Computed values

compound & symmetry & case & method & remark & result & experimental value \\
\hline
MgCuF3 & Pm-3m & - & DFT (PBEsol) & - & average volume per atom 11 Å³/atom & - \\
Cd6Se3TeS2 & Cm, #8 & - & vdW-DF-C09 & - & electron effective mass m* 0.07 mₑ & - \\
purple plague (AuAl2) & - & (110) surface plane, t_film = 6.4 Å & DFT (PBE) & doubtful & density of states within about 0.2 eV of the Fermi energy 0.409 states/eV per atom & - \\
WMo2 & Fmmm & (001) surface, 6.7 Å film & DFT (LDA) & doubtful: it includes the strain energy of another functional's geometry & surface formation energy 3.4 J/m2 & - \\
InGaSb2 & Pmn21 & (100) surface, 8.8 Å film & DFT (PBEsol) & - & VBM depth below vacuum 4.8 eV & - \\
InAlAsSb & R3m, #160 & - & DFT (PBE) & - & density of states within about 0.2 eV of the Fermi energy 0.468 states/eV per atom & - \\
ordered Sn0.5Si0.5O2 & C2221, #20 & F_{O} (site 1 of 2), site fraction 1/16 & DFT (PBEsol) & doubtful: it includes the strain energy of another functional's geometry & substitution energy 0.1 eV & - \\
Os2P2NCl & Pc, #7 & - & DFT (PBE) & doubtful: it includes the strain energy of another functional's geometry & formation energy per atom 0.1 eV/atom & - \\
TiGaAl & I41md, #109 & V_{Ti}^0 (next to 6 Al, 4 Ga and 2 Ti), 24-atom cell, μi = μi(pure element) & optB88-vdW & doubtful: it includes the strain energy of another functional's geometry & E_form 1.6 eV & - \\
CaCH2O3Cl & C2/m & La substituting for Ca, 1 in 4 & DFT (PBEsol) & - & theoretical widest DOS gap near the Fermi level EF 3.149 eV; theoretical energy gap between occupied and unoccupied states 0.047 eV & - \\
Re2SiGe & P21 & (100) surface, 14.6 Å film & DFT (PBE) & - & work function 4.5 eV & - \\
SnGe3AsS2Cl & Pm, #6 & two-dimensional (2D) nanosheet, N = 2 layers & rev-vdW-DF2 & doubtful & work function 4.3 eV & - \\
wurtzite AlAs & P63mc & neutral As interstitial, 36-atom cell & DFT (PBE) & - & maximum atomic displacement in the host lattice 1.392 Å & - \\
SnPbS2 & P4/mmm, #123 & (110) surface plane, t_film = 11.7 Å & DFT (r2SCAN) & - & VBM depth below vacuum 4.3 eV & - \\
ordered Si0.5Sn0.5 & P63mc, #186 & (10-10) surface plane, 7.4 Å film with H-terminated surfaces & HSE06@PBE & - & theoretical energy gap 1.6 eV & - \\
CsPbBr2Cl & P4/mmm, #123 & - & WC & - & theoretical energy gap 1.6 eV & CsPbBr2Cl (phase not stated): band gap = 2.57 eV (polycrystal) \\
LaYAl2O6 & R32, #155 & Cd_{Al}, site fraction 1/8 & DFT (PBEsol) & - & substitution energy 8.3 eV & - \\
AuSbV2O7 & C2, #5 & Ti_{V}, x_Ti = 16.7% & DFT (PBEsol) & doubtful: the moment doesn't fit the electron count, so bands are partly filled on this k-mesh & theoretical widest DOS gap near the Fermi level EF 0.760 eV; theoretical energy gap between occupied and unoccupied states 0.000 eV & - \\
Ga4AlN3P2 & R3m & - & DFT (PBEsol) & - & length of lattice vector a 3.417 Å; c-axis length 42.59 Å; calculated density 4.742 g/cm^3; average nearest-neighbour interatomic distance 2.032 Å; shortest nearest-neighbor distance 1.885 Å & - \\
alpha-CuInSe2 & - & Cu_{In}^0, 32-atom supercell & DFT (PBEsol) & doubtful & total magnetization of the cell 0.321 Bohr magnetons; largest single-site spin moment (m_max) 0.030 Bohr magnetons & - \\
TiO2 & Pnma & V substituting for Ti, 1 in 8 & DFT (PBE) & - & substitution energy 2.2 eV & - \\
corundum-type Ga2O3 & - & V_{O}^0, 40-atom supercell, Ga-rich conditions & PET-OMat-S (machine-learned potential) & - & E_form 1.6 eV & - \\
LiSbO3 & R-3, #148 & - & DFT (r2SCAN) & - & average volume per atom 11 Å³/atom & LiSbO3 (Pnna): volume = 10.78 Å³/atom (diffraction) \\
delafossite CuScO2 & R-3m & neutral H interstitial, 28-atom cell & revTPSS & - & theoretical widest DOS gap near the Fermi level EF 0.939 eV; theoretical energy gap between occupied and unoccupied states 0.204 eV & undoped CuScO2 (3-layer polytype, R-3m): optical gap = 3.88 eV (powder, UV-vis absorption spectra) \\
MoPtNi & Imm2, #44 & (100) surface plane, t_film = 6.7 Å & DFT (PBE) & - & work function 4.4 eV & - \\
In2GaAlAs4 & Cm, #8 & (010) surface plane, t_film = 8.4 Å & DFT (PBE) & - & VBM depth below vacuum 5.0 eV & - \\
CuSn4 & Ccce, #68 & (110) surface plane, t_film = 5.6 Å & DFT (LDA) & doubtful: it includes the strain energy of another functional's geometry & surface formation energy 0.5 J/m2 & - \\
AgIn & C2/m, #12 & (100) surface plane, t_film = 14.4 Å & DFT (PBE) & - & average nearest-neighbour interatomic distance 2.939 Å; film thickness measured between the outermost atomic centers 13.06 Å; shortest nearest-neighbor distance 2.883 Å & - \\
IrPtGeSi & Pmn21 & (100) surface, 3.6 Å film & DFT (r2SCAN) & - & surface formation energy 1.2 J/m2 & - \\
rock-salt ScS & Fm-3m, #225 & (001) surface plane, t_film = 12.9 Å & DFT (PBE) & - & work function 2.8 eV & - \\
ordered InSe0.75S0.25 & P3m1, #156 & Se_{S}^0, 32-atom supercell & HSE06@PBE & - & theoretical widest DOS gap near the Fermi level EF 1.167 eV; theoretical energy gap between occupied and unoccupied states 1.167 eV & - \\
CuPt-ordered In2AsSb & R3m & (11-20) surface, 4.5 Å film & PET-MAD-S 1.6 (machine-learned potential) & - & surface formation energy 0.4 J/m2 & - \\